DFT results

## tetragonal Sn₂Ir₂Ba in I4/mmm
r2SCAN results
lowest zone-centre optic mode frequency (negative when imaginary): 75.56 cm-1

## rhombohedral KF₂ in R-3m
PBEsol results
lowest zone-centre optic mode frequency (negative when imaginary): 57.77 cm-1
ε_∞ (isotropic average): 2.560

## smithsonite (ZnCO₃), under biaxial strain of -1% in the (11-20) plane
PBEsol results
lowest zone-centre optic mode frequency (negative when imaginary): 144.3 cm-1
average κ_L at 300 K: 5.393 W/(m K)
phonon thermal conductivity κ_ph in the plane normal to c at 300 K: 5.341 W/(m K)
c-axis κ_lat at 300 K: 5.495 W/(m K)
isotopically pure lattice thermal conductivity κ_pure at 300 K, averaged over x, y and z: 5.473 W/(m K)
experiment: ZnCO3 (R-3c): thermal conductivity = 3.47 W/(m K) (polycrystal, 308 K, Birch-type apparatus on machined disks), thermal conductivity = 3.31 W/(m K) (polycrystal, 99% dense, 308 K, measured on a machined disk); unstrained ZnCO3 (smithsonite, R-3c): thermal conductivity = 2.56 W/(m K) (298 K)

## trigonal Zn₂Ni₂NbTi in P-3m1
SevenNet-0 (machine-learned potential) results
lowest zone-centre optic mode frequency (negative when imaginary): 61.10 cm-1